Calculated properties

Q: What does DFT-PBEsol give for wurtzite gallium(III) phosphide [P63mc]?
A: The unit-cell parameter a is 3.831 Å, the unit-cell parameter c is 6.314 Å, the ρ is 4.167 g/cc, the average nearest-neighbor distance ⟨d_NN⟩ is 2.351 Å, the distance from phosphorus to the closest atom in its first coordination shell is 2.351 Å and the largest P–ligand distance in the first coordination shell is 2.361 Å.
Experiment gives GaP (P63mc) a = 3.839, c = 6.34 Å (nanostructure, powder X-ray diffraction). Experiment gives GaP (zincblende, F-43m) a density of 4.136 g/cm³.

Task: estimate the DFT-PBEsol result for ordered Mg0.25Zn0.75O [Cm] (under biaxial strain of -2.4% in the (100) plane).
Answer: unit-cell parameter a 11.95 Å, length of lattice vector b 3.172 Å, unit-cell parameter c 5.467 Å, ρ 5.128 g/cc, average nearest-neighbor distance ⟨d_NN⟩ 1.951 Å and distance from zinc to the closest atom in its first coordination shell 1.948 Å

Q: What does DFT-PBEsol give for Ca2AgGe [Amm2]?
A: The unit-cell parameter a is 4.569 Å, the length of lattice vector b is 3.875 Å, the unit-cell parameter c is 11.20 Å, the ρ is 4.364 g/cc and the average nearest-neighbor distance ⟨d_NN⟩ is 2.922 Å.

Task: estimate the DFT-PBEsol result for AuBiTe4 [P2/m].
Answer: unit-cell parameter a 5.837 Å, length of lattice vector b 4.188 Å, unit-cell parameter c 7.353 Å, ρ 8.469 g/cc, average nearest-neighbor distance ⟨d_NN⟩ 2.829 Å and β (conventional cell) 91.58 deg

Task: estimate the DFT-PBEsol result for MnFeCo6 [P4/mmm] (+0.8% biaxial strain in the (110) plane) (remark: doubtful).
Answer: unit-cell parameter a 3.468 Å, unit-cell parameter c 7.003 Å, ρ 9.158 g/cc, average nearest-neighbor distance ⟨d_NN⟩ 2.437 Å, distance from cobalt to the closest atom in its first coordination shell 2.437 Å and largest Co–ligand distance in the first coordination shell 2.483 Å

Task: estimate the DFT-PBE result for Fe8Co5Ni3 [P2/m] (+1.6% biaxial strain in the (001) plane).
Answer: unit-cell parameter a 6.226 Å, length of lattice vector b 3.118 Å, unit-cell parameter c 9.695 Å, ρ 8.172 g/cc, average nearest-neighbor distance ⟨d_NN⟩ 2.463 Å and distance from cobalt to the closest atom in its first coordination shell 2.461 Å

Q: What does DFT-PBE give for W2MoCrN4 [P3m1] (remark: doubtful)?
A: The unit-cell parameter a is 2.843 Å, the unit-cell parameter c is 11.18 Å, the ρ is 12.13 g/cc, the average nearest-neighbor distance ⟨d_NN⟩ is 2.130 Å, the distance from chromium to the closest atom in its first coordination shell is 2.051 Å and the largest Cr–ligand distance in the first coordination shell is 2.136 Å.

Q: What does DFT-r2SCAN give for Na4MnN2S [P4/mmm] (under 3 GPa pressure)?
A: The unit-cell parameter a is 3.683 Å, the unit-cell parameter c is 8.487 Å, the ρ is 2.986 g/cc, the average nearest-neighbor distance ⟨d_NN⟩ is 2.235 Å, the distance from sodium to the closest atom in its first coordination shell is 2.359 Å and the largest Na–ligand distance in the first coordination shell is 2.435 Å.

Task: estimate the DFT (LDA) result for CePtIn [P-62m].
Answer: unit-cell parameter a 7.409 Å, unit-cell parameter c 4.035 Å, ρ 11.69 g/cc, average nearest-neighbor distance ⟨d_NN⟩ 2.851 Å, distance from platinum to the closest atom in its first coordination shell 2.745 Å and largest Pt–ligand distance in the first coordination shell 3.060 Å
As measured, CePtIn (P-62m) has a = 7.653, c = 4.068 Å.

Q: What does DFT-PBEsol give for Li7NbO6 [R3]?
A: The unit-cell parameter a is 5.527 Å, the unit-cell parameter c is 14.53 Å, the ρ is 3.078 g/cc and the average nearest-neighbor distance ⟨d_NN⟩ is 1.921 Å.

Q: What does rev-vdW-DF2 give for HfSSe [P-3m1]?
A: The unit-cell parameter a is 3.673 Å, the unit-cell parameter c is 12.00 Å, the ρ is 6.858 g/cc and the average nearest-neighbor distance ⟨d_NN⟩ is 2.586 Å.
When it is measured, a = 3.694 Å (CdI2 type).

Q: What does DFT-PBE give for MoAg [Cmmm] (under biaxial strain of +2% in the (100) plane) (remark: doubtful)?
A: The unit-cell parameter a is 3.354 Å, the length of lattice vector b is 4.119 Å, the unit-cell parameter c is 4.793 Å, the distance from silver to the closest atom in its first coordination shell is 2.656 Å and the largest Ag–ligand distance in the first coordination shell is 3.160 Å.

Task: estimate the DFT-PBEsol result for TaNiAl2 [I4/mmm].
Answer: unit-cell parameter a 3.850 Å, unit-cell parameter c 7.792 Å, ρ 8.443 g/cc and average nearest-neighbor distance ⟨d_NN⟩ 2.722 Å

Q: What does DFT-r2SCAN give for Pt4GeSi3 [Pm] (-2.4% biaxial strain in the (100) plane)?
A: The unit-cell parameter a is 5.825 Å, the length of lattice vector b is 3.537 Å, the unit-cell parameter c is 5.869 Å, the ρ is 12.87 g/cc, the average nearest-neighbor distance ⟨d_NN⟩ is 2.425 Å and the distance from platinum to the closest atom in its first coordination shell is 2.410 Å.

Q: What does rVV10 give for WTe2 (tungsten telluride) [Pnma]?
A: The unit-cell parameter a is 6.371 Å, the length of lattice vector b is 3.569 Å, the unit-cell parameter c is 14.28 Å, the ρ is 8.982 g/cc and the average nearest-neighbor distance ⟨d_NN⟩ is 2.791 Å.
In the lab, WTe2 (orthorhombic, Pmn21) shows a density of 9.43 g/cm³ (298 K).

Q: What does DFT-PBE give for GeSi5 [Pmma] (under 4.5 GPa pressure)?
A: The unit-cell parameter a is 11.53 Å, the length of lattice vector b is 3.843 Å, the unit-cell parameter c is 5.424 Å, the ρ is 2.944 g/cc, the average nearest-neighbor distance ⟨d_NN⟩ is 2.340 Å and the distance from germanium to the closest atom in its first coordination shell is 2.378 Å.

Q: What does DFT-PBEsol give for 15R-zinc(II) sulfide?
A: The unit-cell parameter a is 3.787 Å, the unit-cell parameter c is 46.48 Å, the ρ is 4.205 g/cc, the average nearest-neighbor distance ⟨d_NN⟩ is 2.320 Å, the distance from sulfur to the closest atom in its first coordination shell is 2.319 Å and the largest S–ligand distance in the first coordination shell is 2.325 Å.
As measured, ZnS (R3m) has a = 3.82, c = 46.8 Å (15R, hexagonal axes). As measured, ZnS (phase not stated) has a density of 4.088 g/cm³ (single crystal, 300 K).

Q: What does DFT-PBEsol give for Mg3CoF8 [Cmmm] (+1% biaxial strain in the (100) plane)?
A: The unit-cell parameter a is 6.520 Å, the length of lattice vector b is 6.634 Å, the unit-cell parameter c is 6.219 Å, the ρ is 3.504 g/cc, the average nearest-neighbor distance ⟨d_NN⟩ is 1.996 Å and the distance from fluorine to the closest atom in its first coordination shell is 1.981 Å.

Task: estimate the DFT-PBEsol result for NaLiCu2Se2 [Immm] (+1% biaxial strain in the (001) plane).
Answer: unit-cell parameter a 5.535 Å, length of lattice vector b 10.22 Å, unit-cell parameter c 10.71 Å, ρ 3.454 g/cc, average nearest-neighbor distance ⟨d_NN⟩ 2.401 Å and distance from copper to the closest atom in its first coordination shell 2.242 Å

Q: What does DFT-PBE give for WMoN2 [P63/mmc] (-0.75% biaxial strain in the (0001) plane)?
A: The unit-cell parameter a is 2.833 Å, the unit-cell parameter c is 11.57 Å, the ρ is 12.71 g/cc, the average nearest-neighbor distance ⟨d_NN⟩ is 2.172 Å, the distance from nitrogen to the closest atom in its first coordination shell is 2.159 Å and the largest N–ligand distance in the first coordination shell is 2.209 Å.

Q: What does DFT-r2SCAN give for WTiSi2 [Pmc21] (under uniaxial strain of -1.5% in the [010] direction)?
A: The unit-cell parameter a is 3.930 Å, the length of lattice vector b is 4.757 Å, the unit-cell parameter c is 6.079 Å, the ρ is 8.411 g/cc, the average nearest-neighbor distance ⟨d_NN⟩ is 2.468 Å and the distance from tungsten to the closest atom in its first coordination shell is 2.489 Å.

Q: What does DFT (LDA) give for Zr2GeSiO8 [I-4]?
A: The unit-cell parameter a is 4.768 Å, the unit-cell parameter c is 10.38 Å, the ρ is 5.786 g/cc and the average nearest-neighbor distance ⟨d_NN⟩ is 1.784 Å.

Task: estimate the DFT-PBEsol result for HgAlO2 [R-3m] (at 2 GPa).
Answer: unit-cell parameter a 2.870 Å, unit-cell parameter c 19.17 Å, ρ 9.454 g/cc, average nearest-neighbor distance ⟨d_NN⟩ 2.133 Å, distance from aluminum to the closest atom in its first coordination shell 1.918 Å and largest Al–ligand distance in the first coordination shell 1.918 Å

Task: estimate the DFT-PBEsol result for Sr2RuNbO6 [C2/m].
Answer: unit-cell parameter a 9.682 Å, length of lattice vector b 5.579 Å, unit-cell parameter c 5.617 Å, ρ 6.250 g/cc, average nearest-neighbor distance ⟨d_NN⟩ 2.099 Å and β (conventional cell) 125.4 deg

Task: estimate the DFT-PBEsol result for PbSiGe2 [P3m1].
Answer: unit-cell parameter a 4.163 Å, unit-cell parameter c 13.86 Å, ρ 6.077 g/cc, average nearest-neighbor distance ⟨d_NN⟩ 2.492 Å, distance from silicon to the closest atom in its first coordination shell 2.354 Å and largest Si–ligand distance in the first coordination shell 2.689 Å

Q: What does DFT-PBEsol give for AgCu7O4 [P2/m]?
A: The unit-cell parameter a is 4.294 Å, the length of lattice vector b is 5.731 Å, the unit-cell parameter c is 6.488 Å, the ρ is 6.500 g/cc, the average nearest-neighbor distance ⟨d_NN⟩ is 1.856 Å and the β (conventional cell) is 99.33 deg.

Task: estimate the DFT-PBEsol result for CaCdZnSb2 [P3m1].
Answer: unit-cell parameter a 4.522 Å, unit-cell parameter c 7.436 Å, ρ 5.818 g/cc, average nearest-neighbor distance ⟨d_NN⟩ 2.850 Å, distance from calcium to the closest atom in its first coordination shell 3.172 Å and largest Ca–ligand distance in the first coordination shell 3.195 Å

Q: What does DFT-PBEsol give for Bi2O2Se (bismuth oxyselenide) [I4/mmm]?
A: The unit-cell parameter a is 3.874 Å, the unit-cell parameter c is 12.15 Å, the ρ is 9.634 g/cc, the average nearest-neighbor distance ⟨d_NN⟩ is 2.504 Å, the distance from oxygen to the closest atom in its first coordination shell is 2.315 Å and the largest O–ligand distance in the first coordination shell is 2.315 Å.
Experimentally, Bi2O2Se (I4/mmm) has a = 3.88, c = 12.16 Å (tetragonal layered).

Q: What does DFT-PBE give for ZrNbC2 [R-3m]?
A: The unit-cell parameter a is 3.241 Å, the unit-cell parameter c is 15.94 Å, the ρ is 7.153 g/cc and the average nearest-neighbor distance ⟨d_NN⟩ is 2.277 Å.

Q: What does PBE+D3(BJ) give for W2Mo2S5Te3 [Cm] (+0.75% biaxial strain in the (010) plane)?
A: The unit-cell parameter a is 15.98 Å, the length of lattice vector b is 3.278 Å, the unit-cell parameter c is 11.32 Å, the ρ is 7.239 g/cc, the average nearest-neighbor distance ⟨d_NN⟩ is 2.483 Å and the distance from molybdenum to the closest atom in its first coordination shell is 2.404 Å.

Task: estimate the DFT-PBEsol result for ZrTiTaN3 [P3m1].
Answer: unit-cell parameter a 3.094 Å, unit-cell parameter c 7.601 Å, ρ 9.542 g/cc and average nearest-neighbor distance ⟨d_NN⟩ 2.170 Å

Task: estimate the DFT-PBEsol result for Co3PdSi4 [R3] (under 8 GPa pressure).
Answer: unit-cell parameter a 6.253 Å, unit-cell parameter c 7.793 Å, ρ 7.468 g/cc, average nearest-neighbor distance ⟨d_NN⟩ 2.311 Å, distance from cobalt to the closest atom in its first coordination shell 2.300 Å and largest Co–ligand distance in the first coordination shell 2.761 Å